Simulation summary

calcium iron nitride Ca9Fe2N8 (space group C2/m, no. 12) / DFT-HSE06 / calculated E_gap 0.3 eV
Li2H4TeO6 (space group C2/m, no. 12) / DD-RSH-CAM with spin-orbit coupling / calculated E_gap 7.7 eV
barium copper tin selenide (space group P3_121, no. 152) / DFT-HSE06 / calculated E_gap 1.2 eV; vs observed: BaCu2SnSe4 (Ama2): band gap 1.8 eV
Mn4(As3O6)(OH)5 (space group P-1) / r2SCAN+U+rVV10 / calculated E_gap 2.4 eV
SnSb2Te (space group R3m, no. 160) / r2SCAN+rVV10 / calculated E_gap 0.0 eV
ScHfCN (space group P4/mmm, no. 123) / DFT-r2SCAN / calculated E_gap 0.0 eV
LiCaCuZrF8 (space group I-4) / DFT-HSE06 / calculated E_gap 3.9 eV
Zn4Be6Ge3Si7N20 (space group Pm) / an optimally tuned hybrid with spin-orbit coupling / calculated E_gap 5.3 eV
InAlOTe2 (space group Cm) / DFT-HSE06 / calculated E_gap 2.7 eV
BaNb2O6 (space group C2/m) / DFT-HSE06 / calculated E_gap 5.0 eV; vs observed: BaNb2O6 (C2221): band gap 3.84 eV (powder, diffuse reflectance)
lanthanum gallium oxide La2Ga4O9 (space group Pbam, no. 55), start: r²SCAN / GW (G0W0@r2SCAN) / calculated E_gap 5.2 eV
tin vanadium oxide SnVO4 (space group C2/c, no. 15) / DFT-HSE06 / calculated E_gap 3.6 eV
AgCuGaBS4 (space group I-4) / DFT-HSE06 / calculated E_gap 2.9 eV
LuZnAsO (space group R-3m) / DFT-HSE06 / calculated E_gap 1.2 eV
CaCu2O2 (space group I41/amd) / DFT-HSE06 / calculated E_gap 2.8 eV
Y3O3TeI (space group P4/nmm, no. 129) / DFT-HSE06 / calculated E_gap 1.7 eV
Ag2Al2Se3S (space group C2) / r2SCANh / calculated E_gap 2.6 eV
Li11Sr4Ca4CuP4N16 (space group P1, no. 1) / DFT-HSE06 / calculated E_gap 3.0 eV
Bi16Te23 (space group C2/m) / r2SCAN+rVV10 / calculated E_gap 0.0 eV
W2Fe3Si (space group P63/mmc) / DFT-r2SCAN / calculated E_gap 0.0 eV
Na7C18(BH4)3 (space group P3m1) / r2SCAN+rVV10 / calculated E_gap 0.0 eV
Ca2BiSbO6 (space group R3, no. 146) / DFT-HSE06 / calculated E_gap 4.0 eV
Ca3Nb4O12F2 (space group C2/c, no. 15) / DFT-HSE06 / calculated E_gap 5.3 eV
cerium yttrium oxide Ce3Y5O13 (space group R-3, no. 148) / DFT-HSE06 / calculated E_gap 0.4 eV
Zn3Ge5Re4O6N10 (space group R3m) / DD-r2SCANH with spin-orbit coupling / calculated E_gap 2.7 eV
Rb3Bi2(PO4)3 (space group C2/c, no. 15) / DFT-r2SCAN / calculated E_gap 4.4 eV
Zn8P2SeS3Br2 (space group P-4) / DFT-HSE06 / calculated E_gap 2.7 eV
ordered Sr0.5Ca0.5Se (space group R-3m, no. 166) / DFT-HSE06 / calculated E_gap 3.0 eV
Cu2InGa5As4S4 (space group P-4m2, no. 115) / HSE06 with spin-orbit coupling / calculated E_gap 1.1 eV
hafnium tin sulfide HfSn2S6 (space group P-31m, no. 162) / DFT-HSE06 / calculated E_gap 2.0 eV
Rb3Li2SiAs3 (space group C2/m, no. 12) / HSE06+D3 / calculated E_gap 2.0 eV
lithium zinc gallium oxide LiZn2GaO4 (space group Pmn2_1, no. 31) / DFT-HSE06 / calculated E_gap 3.7 eV